Simulation summary

formula & symmetry & case & theory & remark & result & experimental value \\
\hline
CaBO$_{3}$ & P1 & - & SCAN+rVV10 & doubtful & hole effective mass (harmonic mean over directions) 2.780 m_e & - \\
Mo$_{5}$Ta & P$\bar{1}$ & - & HSE12s & - & near-Fermi-level density of states (DOS, window half-width ≈ 0.4 eV) 0.395 states/eV per atom & - \\
Li$_{2}$Ca$_{2}$SeTeF$_{2}$ & P4mm & - & SevenNet-0 (machine-learned potential) & - & volume per atom 19.0 Å³/atom & - \\
HgMg$_{5}$O$_{6}$ & P$\bar{6}$m2 & - & SevenNet-0 (machine-learned potential) & - & formation energy from the elements -2.19 eV per atom & - \\
Sn$_{4}$S$_{2}$SeTe & C2/m & - & optPBE-vdW & - & theoretical band gap E$_{g}$ 0.00 eV & - \\
Zn$_{3}$PbSe$_{3}$Te & P3m1 & - & r2SCAN+rVV10 & - & average electron effective mass 0.88 m_e & - \\
AgYSe$_{2}$ & C2/m & -0.5% biaxial strain in the (010) plane & PBEsol & - & lowest zone-center optical phonon frequency (negative if imaginary) 54.66 1/cm; mean clamped-ion dielectric constant 8.756; orientationally averaged refractive index in the long-wavelength limit 2.959 & - \\
TlGaCl6 & R-3 & - & BLYP & doubtful & hole effective mass (harmonic mean over directions) 1.008 m_e & - \\
MgLuNO & P4/mmm & - & TASK & - & theoretical band gap E$_{g}$ 1.85 eV & - \\
cubic perovskite TaKO$_{3}$ & - & +0.5% uniaxial strain along [110] & HSE06 & - & theoretical smallest valence-to-conduction band gap at the same k-point 4.120 eV & unstrained TaKO3 (Pm-3m): smallest direct gap = 4.15 eV (295 K, spectroscopic ellipsometry) \\
Pd4S & P-421c & +2.4% uniaxial strain along [100] & mBEEF & - & near-Fermi-level density of states (DOS, window half-width ≈ 0.2 eV) 0.522 states/eV per atom & - \\
Ag$_{3}$RbTe$_{2}$ & P$\bar{3}$m1 & +0.8% biaxial strain in the (0001) plane & r2SCAN+D4 & - & static relative permittivity 7.0 & - \\
LaAu5 & P6/mmm & - & WC & - & theoretical band gap E$_{g}$ 0.00 eV & - \\
Zr$_{4}$TeSe$_{3}$ & I4mm & - & HSE06+D3(BJ) & - & theoretical band gap E$_{g}$ 0.00 eV & - \\
CaBa$_{4}$Te$_{5}$ & I4/mmm & - & HLE16 & - & hole effective mass (harmonic mean over directions) 0.737 m_e & - \\
Pb$_{2}$HgBeAs$_{4}$ & I$\bar{4}$2m & - & PBEsol & - & volume per atom 26.0 Å³/atom & - \\